Computed values

SrCu6As2 (space group P4/mmm, no. 123) by DFT-HSE06 → theoretical VBM–CBM gap 0.00 eV
PbGe3 (space group I-42d, no. 122) by DFT-HSE06 → theoretical VBM–CBM gap 0.00 eV
Si24H56BiI9N4 (space group P-1, no. 2) by DFT (LDA) → theoretical VBM–CBM gap 2.12 eV
MnAu6Ag2 (space group C2/m, no. 12), biaxial ε_∥ = +2.4%, (100) plane by DFT-HSE06 → theoretical VBM–CBM gap 0.00 eV
NbPd2 (space group Immm, no. 71), +3% axial strain along [100] at fixed cross-section by DFT-HSE06 → theoretical VBM–CBM gap 0.00 eV
Ag12In3Sn (space group P4/mmm, no. 123) by vdW-DF → theoretical VBM–CBM gap 0.00 eV
fluorosilane (space group P2_1/c, no. 14) by HSE06+D3 → theoretical VBM–CBM gap 7.64 eV
C6H6Se4 (space group P2_1, no. 4), at 2 GPa by HSE06+D3 → theoretical VBM–CBM gap 1.50 eV
B5AlN4P2 (space group R3, no. 146) by DFT-PBEsol → theoretical VBM–CBM gap 2.19 eV
SrMg2La (space group Fm-3m, no. 225) by WC → theoretical VBM–CBM gap 0.00 eV
Mn2IrCo3Ga2 (space group P-4m2, no. 115) by DFT-r2SCAN → theoretical VBM–CBM gap 0.00 eV
Bi3SbSeTe5 (space group R3m), +1% biaxial strain in the (0001) plane by rev-vdW-DF2 → theoretical VBM–CBM gap 0.18 eV
Ti6AlSnC2 (space group Fm-3m, no. 225) by PBEsol+DMFT → theoretical VBM–CBM gap 0.00 eV
Ag5Zn4 (space group I4/mmm, no. 139) by DFT-PBEsol → theoretical VBM–CBM gap 0.00 eV
W2RuB2 (space group P4/mbm, no. 127) by DFT-PBEsol → theoretical VBM–CBM gap 0.00 eV
moganite (silica), +1.5% uniaxial deformation along [100] by DFT-PBEsol → theoretical VBM–CBM gap 5.63 eV [experimental value: unstrained SiO2 (P3221): optical gap = 9.65 eV (low-loss EELS onset)]
C4H10N12O8 (space group C2/c, no. 15) by HSE06+D3(BJ) → theoretical VBM–CBM gap 4.33 eV
C4H6O4 (space group P2_1/c, no. 14) by MN12-SX → theoretical VBM–CBM gap 5.59 eV
CsGeSbCl6 (space group P312, no. 149), lattice parameters set to CsGeSbBr6 values by DD-PBE0 → theoretical VBM–CBM gap 4.83 eV
Zn8AlGa (space group C2/m, no. 12), (001) in-plane biaxial strain of -1.5%, no out-of-plane cell relaxation by HISS → theoretical VBM–CBM gap 0.00 eV
HfTa2AlC4 (space group P1) by DFT-PBEsol → theoretical VBM–CBM gap 0.00 eV
C2ZnN2S2 (space group C2/m, no. 12), at 0.5 GPa by DSH → theoretical VBM–CBM gap 3.78 eV
Cu2CoS3 (space group Pmmn, no. 59), +1% uniaxial deformation along [001] by DFT (LDA) → theoretical VBM–CBM gap 0.00 eV
Pb3Hg4Se2Te5 (space group R3m, no. 160) by DFT-HSE06 → theoretical VBM–CBM gap 0.65 eV